Simulation summary

Ir3Zn (P-6m2), neutral Zn vacancy, 36-atom cell
functional: r²SCAN
density of states within about 0.4 eV of the Fermi level: 0.976 states/eV per atom

NaCNS (Pnma)
functional: HSE12s
computed widest gap near the Fermi level: 5.415 eV
computed gap between filled and empty levels: 5.415 eV

ordered Zn0.5Cd0.5SnO3 (R3)
functional: PBEsol+D3
formation energy: -1.60 eV per atom

Ba2RhAgN (P4/mmm)
functional: HSE
density of states within about 0.4 eV of the Fermi level: 0.346 states/eV per atom

Y2TaPt9 (P4/mmm), Zr_Y, 1 in 4
functional: SevenNet-l3i5 (machine-learned potential)
substitution energy: -0.04 eV

UIrAl (P-62m)
functional: r²SCAN
density of states within about 0.2 eV of the Fermi level: 0.810 states/eV per atom
spin polarisation near the Fermi level: 30.73 %
largest spin moment on one atom: 1.986 μB
lab value: ordered moment 0.93 μB (for U, neutron diffraction)

rhombohedral Bi2Se3 (R-3m)
functional: r²SCAN+D3(BJ)-ATM
computed widest gap near the Fermi level: 0.695 eV
computed gap between filled and empty levels: 0.695 eV
lab value: band gap 0.22 eV (rhombohedral tetradymite, 10 K, luminescence)

FeSeS (P21/c), (010) surface, 8.3 Å film
functional: TASK
computed smallest direct gap: 0.700 eV

Co2PtNi3Al6, slab model of the (100) surface, about 12 Å thick ({102} on the underlying tetragonal axes), with Cu for the outermost Co
functional: HSE
computed band gap: 0.00 eV

TiV2NiSi2 (R-3m), (11-20) surface, 7.4 Å film
functional: r²SCAN
density of states within about 0.2 eV of the Fermi level: 0.875 states/eV per atom

Ag5ZnIn (P4/mmm), Mg_In, 1 in 4
functional: WC
density of states within about 0.4 eV of the Fermi level: 0.313 states/eV per atom

Ti2In (I4/mmm), Pb_In, 1 in 9
functional: r²SCAN
lattice constant a: 3.358 Å
lattice constant c: 9.802 Å
mean distance from the doped site to its 14 nearest neighbours: 3.101 Å
change in volume per atom: 0.341 %

RuRhNi2Al4 (P4/mmm), Co_Ru, 1 in 4
functional: TM
density of states within about 0.4 eV of the Fermi level: 0.448 states/eV per atom
spin polarisation near the Fermi level: 1.35 %
largest spin moment on one atom: 1.026 μB

Zr2Pt3S5Se5 (P3m1), neutral Se_i, 45-atom cell
functional: SOGGA
computed gap between filled and empty levels: 0.021 eV

PtPdAgGa (P4mm)
functional: HSE
formation energy: -0.56 eV per atom

ordered Sn0.5Si3.5Ge3C (Imm2), neutral Si_Ge (site 1 of 3), 32-atom cell
functional: HISS
density of states within about 0.4 eV of the Fermi level: 0.089 states/eV per atom

Sc2Ag3Ga2(1 1 0) surface (Cmmm), 12.0 Å film
functional: r²SCAN
density of states within about 0.2 eV of the Fermi level: 0.550 states/eV per atom

Cu2ZnSnSe4 (I-42m), Bi_Cu, 1 in 10
functional: HSE
remark: doubtful
substitution energy: 2.97 eV

Ni7Cu3 (C2/m), (100) surface, 12.3 Å film
functional: r²SCAN
computed band gap: 0.00 eV

MnFe4PdNi4 (P4mm), Pt_Fe (site 2 of 4), 25% Pt
functional: OFR2
remark: doubtful
net spin moment of the cell: 14.99 μB

K2AgNiBr6 (R-3)
functional: HSE
computed band gap: 0.00 eV

SrLaAs2O8 (I-4), Si substituting for As (site 1 of 2), 1 in 4
functional: r²SCAN
lattice constant a: 5.197 Å
lattice constant c: 11.97 Å
mean distance from the doped site to its 4 nearest neighbours: 1.634 Å
change in volume per atom: -0.913 %

La4Zn3Si5 (P-6m2), Hg_Zn (site 2 of 2), 1 in 9
functional: PET-OMat-S (machine-learned potential)
substitution energy: 0.48 eV

monoclinic Pt3Si
functional: HISS
density of states within about 0.4 eV of the Fermi level: 0.183 states/eV per atom